Computed values

Formula, Symmetry, Theory, V/N [Å³/atom], expt.
LaMg4Cu, P-62m, r2SCAN, 23, -
Sr2Pd4As3, No. 119, r2SCAN, 21, -
Sc5AsTe5, No. 12, r²SCAN+rVV10, 26, -
Ba2LaAg5Se6, C2/m, r2SCAN, 27, -
Li3Ni5O10, No. 1, r²SCAN+U, 9, -
BaSrO2, R-3m, r²SCAN+rVV10, 19, -
orthorhombic La2Ti2O7, No. 36, HSE06, 13, La2Ti2O7 (P21): volume = 12.65 Å³/atom (diffraction)
NiCoV4O12, No. 1, r²SCAN+U, 11, -
La2Al2Ge3, No. 12, r2SCAN, 24, -
Ti3ZnN, No. 63, r2SCAN, 14, -
Sc3Ni2Ga9, No. 71, r2SCAN, 16, -
SrCa4O5, No. 12, r2SCAN, 14, -
Sr3PuN4, No. 42, r2SCAN, 18, -
Ba8PdAu4, R-3m, r2SCAN, 45, -
Nb5W3, No. 123, r2SCAN, 17, -
Mg4ZnO5, C2/m, vdW-DF3-opt2, 10, -